Au2SrSnO4 (P-3m1) was studied in WC, where its atomic volume equals 17.3 Å3/atom.
Within DFT (PBEsol), LaRu3SiSb (P-6m2) is found to have an atomic volume of 18.1 Å3/atom.
HfNi3 (#166) was studied in r2SCAN+rVV10, where its atomic volume equals 12.4 Å3/atom.
Ba2SnPbO6 (P4/mmm) (at 12 GPa) was studied in SevenNet-0 (machine-learned potential), where its atomic volume equals 14.3 Å3/atom.
Within GFN1-xTB (tight binding), ordered WS1.5Se0.5 (#156) ((0001)-plane biaxial strain: -1%) is found to have an atomic volume of 17.1 Å3/atom.
HfSi (Cmmm) was studied in DFT (r2SCAN), where its atomic volume equals 17.4 Å3/atom. In experiments on HfSi (Pnma), the volume is 16.97 Å³/atom (diffraction).
Within PET-OMat-S (machine-learned potential), HfZrO4 (I41/a) (+1% biaxial strain in the (001) plane) is found to have an atomic volume of 11.6 Å3/atom.
Within PBE+D3(BJ), Li2InSb (P4/mmm) (remark: doubtful: the k-mesh, or the interpolation on it, may be too coarse) is found to have an atomic volume of 19.7 Å3/atom.